formula & symmetry & system & theory & remark & calculated band gap [eV] & measured \\
\hline
SnGaAg$_2$ & P$\bar{6}$m2, No. 187 & (11$\bar{2}$0)-oriented surface, 8.1-Å-thick slab & r2SCAN & - & 0.00 & - \\
ordered GaTe$_{0.5}$Se$_{0.5}$ & P6$_3$mc, No. 186 & two-dimensional crystal, 1L & HSE06@PBE & - & 1.99 & GaTe0.5Se0.5 (alloy, monoclinic, C2/m): band gap = 1.8 eV (nanostructure, photoluminescence) \\
orthorhombic zinc germanium dinitride & Pna2$_1$, No. 33 & (100)-oriented surface, 13.6-Å-thick slab & PBE0@PBE & - & 3.14 & bulk ZnGeN2 (Pna21): band gap = 3.3 eV (approximate value) \\
TlScS$_2$ & P6$_3$/mmc, No. 194 & (11$\bar{2}$0)-oriented surface, 3.7-Å-thick slab & PBEsol & - & 2.43 & bulk TlScS2 (P63/mmc): band gap = 1.51 eV (optical) \\
ordered Ga$_{0.25}$Al$_{0.75}$N & Cm, No. 8 & - & r2SCAN & - & 4.09 & Ga0.25Al0.75N (alloy, wurtzite, P63mc): band gap = 5.25 eV (film, 300 K, deep-UV photoluminescence) \\
marcasite iron ditelluride & - & (010)-oriented surface, 9.4-Å-thick slab & PBE & doubtful & 0.00 & bulk FeTe2 (Pnnm): band gap = 0.35 eV (electrical transport) \\
Nb & Im-3m & (110) surface, 9.4 Å film & revPBE & - & 0.00 & bulk Nb (Im-3m): band gap = 0 eV (a metal, no gap) \\
Al$_4$PBi$_2$Sb & I$\bar{4}$2m, No. 121 & - & PBEsol & - & 0.52 & - \\